Calculated properties

According to PBEsol, AlGa3P4 [P-43m] (+1.5% biaxial strain in the (001) plane) has an average volume per atom of 20.5 Å³/atom.
At the AM05 level, TiWN [Cm] (-2.25% biaxial strain in the (001) plane) shows an average volume per atom of 11.6 Å³/atom.
As measured, Se (P3121) has a C33 of 76.1 GPa (trigonal, single crystal, 298 K), a C44 of 14.9 GPa (hexagonal, single crystal, 300 K), a Poisson's ratio of 0.27, a longitudinal speed of sound of 3350 m/s (293 K) and a Debye temperature of 150 K (hexagonal, low-temperature value). As measured, Se (amorphous) has a transverse speed of sound of 0.96 km/s (290 K). According to LDA, gray selenium (remark: doubtful: it relaxed to a cell whose proportions differ from the given one's by over 8%) has an elastic stiffness constant C$_{33}$ of 117.9 GPa, an elastic stiffness constant C$_{44}$ of 47.75 GPa, a polycrystalline Poisson's ratio ν (Hill average) of 0.235, an aggregate compressional wave velocity V$_{P}$ of 3.578 km s⁻¹, a transverse elastic wave velocity in the polycrystal of 2.106 km s⁻¹ and a Debye temperature from elastic constants of 244.2 K.
According to PBE, NiCuV$_{6}$ [Pm-3] has a density of states within about 0.2 eV of the Fermi energy of 1.470 states/eV per atom, a modulus of rigidity (Hill average) of 88.24 GPa, an E$_{VRH}$ of 229.1 GPa, an elastic stiffness constant C$_{11}$ of 354.9 GPa, an elastic stiffness constant C$_{12}$ of 106.1 GPa and an elastic stiffness constant C$_{44}$ of 69.93 GPa.
Measurements on Ga (Cmcm) find a volume of 18.63 Å³/atom (220 K, diffraction). According to PBE+D3, fcc gallium has an average volume per atom of 18.3 Å³/atom.
According to vdW-DF2, YNiBi [F-43m] (on the lattice of YPdBi) has a total magnetic moment per atom of 0.00 μB/atom.
According to PBEsol, Pb2SSe [P2/m] (+1% biaxial strain in the (010) plane) has an a of 7.423 angstrom, a unit-cell parameter b of 4.213 angstrom, a unit-cell parameter c of 10.50 angstrom, a ρ$_{calc}$ of 7.972 g/cm^3, a mean distance to the closest neighbouring atom of 2.989 angstrom and a minimum distance from Se to its nearest neighbors of 3.029 angstrom.
At the PBE level, Ca2RuNbO6 [P4/mmm] (on the lattice of Sr2RuNbO6) shows a total magnetic moment per atom of 0.11 μB/atom.
At the PBE level, Sn$_{2}$Ag$_{3}$In$_{2}$ [C2/m] shows a formation energy from the elements of 0.03 eV per atom.
According to r2SCAN, GeSi$_{2}$ [P3m1] (uniaxial strain ∥ [0001]: +1%) has a m$_{e}$* of 0.27 m₀.
According to PBEsol, Pb2LaNbO6 [Fm-3m] has a theoretical VBM–CBM gap of 1.57 eV.
At the LDA level, NbSrO$_{2}$Se [P4/mmm] shows an a of 4.040 angstrom, a unit-cell parameter c of 5.109 angstrom, a ρ$_{calc}$ of 5.805 g/cm^3, a mean distance to the closest neighbouring atom of 2.294 angstrom, a minimum distance from Nb to its nearest neighbors of 2.020 angstrom and a longest Nb–X distance (X = first-shell neighbor) of 2.020 angstrom.